SeO2 (space group P212121) was studied in rev-vdW-DF2, where its calculated VBM–CBM gap equals 3.19 eV.
O2 Se1 Y2 (space group P-3m1) (uniaxial [11-20] strain of -3%, laterally clamped) was studied in ωB97X, where its calculated VBM–CBM gap equals 7.75 eV.
Rb2PbSb2 (space group Ibam) (on the lattice of Cs2PbSb2) was studied in r2SCAN+SOC, where its calculated VBM–CBM gap equals 0.41 eV.
Within AM05, LT-TiPtGe ((001)-plane biaxial strain: +1.6%) is found to have a calculated VBM–CBM gap of 0.76 eV.
Within HSE06, F4 In3 Tl1 (space group I4mm) is found to have a calculated VBM–CBM gap of 1.67 eV.
Pt1 Te2 (space group P-3m1) (+0.5% uniaxial strain parallel to [11-20]) was studied in HSE06, where its calculated VBM–CBM gap equals 0.00 eV. When Pt1 Te2 (1T monolayer, P-3m1) is measured, the band gap is 0.51 eV (monolayer, film, scanning tunneling spectroscopy).
Within M06, Mg2 P1 Rb2 Sb1 (space group P4mm) is found to have a calculated VBM–CBM gap of 2.34 eV.
Cu1 La2 Pt1 (space group Amm2) was studied in HISS, where its calculated VBM–CBM gap equals 0.00 eV.